PtNiCu$_3$ intermetallic (P3m1, No. 156)
functional: PET-OMat-S (machine-learned potential)
remark: without LO-TO splitting
top zone-centre optical mode: 273 cm-1

BaCaSn2O6 (Imm2)
functional: MACE-MPA-0 (machine-learned potential)
remark: without LO-TO splitting
top zone-centre optical mode: 690 cm-1

Pt$_2$CuAl intermetallic (P4/mmm, No. 123), +1.2% axial strain in the [001] direction
functional: MACE-MPA-0 (machine-learned potential)
remark: without LO-TO splitting
top zone-centre optical mode: 242 cm-1

WMo$_2$ intermetallic (P$\bar{3}$m1, No. 164)
functional: PET-MAD-S 1.6 (machine-learned potential)
remark: without LO-TO splitting
top zone-centre optical mode: 198 cm-1

InGaAl2P4 (P-4m2)
functional: PET-OMat-S (machine-learned potential)
remark: without LO-TO splitting
top zone-centre optical mode: 447 cm-1

As$_2$B$_3$InN$_2$ (R3m, No. 160)
functional: PET-OMat-S (machine-learned potential)
remark: without LO-TO splitting
top zone-centre optical mode: 1153 cm-1

SnS2, sheet
functional: PET-OMat-S+D3(BJ) (machine-learned potential)
remark: without LO-TO splitting
top zone-centre optical mode: 358 cm-1

cubic perovskite caesium cadmium fluoride (Pm$\bar{3}$m, No. 221), +1% axial strain in the [110] direction
functional: PBEsol
remark: without LO-TO splitting
top zone-centre optical mode: 385 cm-1

GeSiW (Pmc2$_1$, No. 26)
functional: PET-OMAD-S (machine-learned potential)
remark: without LO-TO splitting
top zone-centre optical mode: 435 cm-1

IMg$_2$P (P3m1, No. 156), lattice parameters set to Mg$_2$PBr values
functional: PBE
remark: without LO-TO splitting
top zone-centre optical mode: 342 cm-1

barium tin hafnium oxide BaSnHf$_2$O$_6$ (P4/mmm, No. 123)
functional: MACE-MPA-0 (machine-learned potential)
remark: without LO-TO splitting
top zone-centre optical mode: 742 cm-1

rock-salt MgS (Fm-3m), at 10 GPa
functional: PBEsol
remark: without LO-TO splitting
top zone-centre optical mode: 329 cm-1
expt.: MgS (Fm-3m) at ambient pressure: highest zone-centre phonon = 240 cm⁻¹ (infrared spectroscopy)

Ti8CN7 (Cmmm)
functional: PET-OMat-S (machine-learned potential)
remark: without LO-TO splitting
top zone-centre optical mode: 640 cm-1

B$_4$N$_3$P (P$\bar{6}$m2, No. 187)
functional: MACE-MPA-0+D3(BJ) (machine-learned potential)
remark: without LO-TO splitting
top zone-centre optical mode: 1605 cm-1

niobium selenide Nb$_2$Se$_5$ (Pbam, No. 55)
functional: MACE-MPA-0 (machine-learned potential)
remark: without LO-TO splitting
top zone-centre optical mode: 235 cm-1

elemental selenium (P3$_1$21, No. 152), (0001) biaxial strain, ε = +1.2%
functional: PBE+D3(BJ)
remark: without LO-TO splitting
top zone-centre optical mode: 205 cm-1
expt.: unstrained Se (trigonal, P3121): highest zone-centre phonon = 237 cm⁻¹ (A1 Raman)

nickel monoboride (P6$_3$/mmc, No. 194), (0001) biaxial strain, ε = +3%
functional: PBEsol
remark: without LO-TO splitting
top zone-centre optical mode: 1178 cm-1

hcp metallic silver
functional: RPBE
remark: without LO-TO splitting
top zone-centre optical mode: 139 cm-1

Cd2ZnTe3 (Imm2), -0.75% uniaxial strain along [001]
functional: MACE-MPA-0 (machine-learned potential)
remark: without LO-TO splitting
top zone-centre optical mode: 160 cm-1

YScH6O6 (P-6)
functional: PBEsol
remark: without LO-TO splitting
top zone-centre optical mode: 3629 cm-1

zinc indium aluminum oxide Zn$_2$InAlO$_5$ (P6$_3$/mmc, No. 194)
functional: SevenNet-l3i5 (machine-learned potential)
remark: without LO-TO splitting
top zone-centre optical mode: 647 cm-1

2H-tungsten(IV) selenide, +1.6% axial strain in the [1$\bar{1}$00] direction
functional: PBE+D3(BJ)
remark: without LO-TO splitting
top zone-centre optical mode: 305 cm-1
expt.: unstrained WSe2 (P63/mmc): highest zone-centre phonon = 310 cm⁻¹ (resonant Raman scattering)

wurtzite zinc monosulfide (P6$_3$mc, No. 186), +1.6% axial strain in the [11$\bar{2}$0] direction
functional: LDA
remark: without LO-TO splitting
top zone-centre optical mode: 364 cm-1
expt.: unstrained ZnS (F-43m): highest zone-centre phonon = 276.9 cm⁻¹ (inelastic neutron scattering at room temperature)

BST 50/50 (Amm2, No. 38)
functional: PBEsol
remark: without LO-TO splitting
top zone-centre optical mode: 718 cm-1